Calculated properties

Measurements on BaO2 (tetragonal, I4/mmm) find a density of 5.43 g/cm³. Calculations on BaO2 (Pnma) with r2SCAN meta-GGA yield a lattice constant a of 8.601 angstrom, a unit cell dimension b of 5.367 angstrom, a lattice parameter c of 4.331 angstrom, a density ρ of 5.626 g/cm³, an average nearest-neighbour interatomic distance of 1.813 angstrom and a minimum distance from O to its nearest neighbors of 1.468 angstrom.
With PW91, we obtain for HfTaNbC₃ (No. 164) (P-3m1 chemical order, 33% hetero-pairs) a DOS within ~0.4 eV of EF of 0.307 states/eV per atom.
With GGA-PBEsol, we obtain for PbSiGe₂ (No. 25) a cell volume per atom of 26.0 Å^3/atom.
Calculations on Li₂WO₄ (No. 227) with r2SCAN meta-GGA yield a calculated min. direct gap of 5.107 eV.
With GGA-PBE, we obtain for Si2GeO6 (C222) (-1% biaxial strain in the (001) plane) (remark: doubtful) a hole effective mass (harmonic mean over directions) of 2.721 m_e.
Calculations on Na₆LiAgS₄ (No. 12) (-2% equibiaxial strain in (010)) with GGA-PBEsol yield a strain energy per atom of 3.210 meV atom⁻¹ and an average in-plane stress (σxx + σyy)/2 (tensile > 0) of -1.088 GPa.
Calculations on LaScAl₂O₆ (No. 123) (at the lattice parameters of LaYAl₂O₆) with DFT-LDA yield a calculated VBM–CBM gap of 1.97 eV.
Measurements on AlF3 (R-3c) find a band gap of 11.0 eV (approximate value). With GW (G0W0@PBE), we obtain for cubic AlF₃ a calculated min. direct gap of 12.93 eV.
With GGA-PBEsol, we obtain for NbW (No. 221) an incompressibility of 250 GPa.
Calculations on LiBaP (P-6m2) with PET-MAD-S 1.6 (machine-learned potential) yield a cell volume per atom of 25.4 Å^3/atom.
Experimentally, Nd2S2Te (P-3m1) has a volume of 28.33 Å³/atom (diffraction). Calculations on Nd₂S₂Te (No. 164) with GGA-PBE yield a cell volume per atom of 28.7 Å^3/atom.
With SevenNet-0 (machine-learned potential), we obtain for ordered Zr₀.₅Ti₀.₅Si₂ (No. 59) a cell volume per atom of 15.7 Å^3/atom.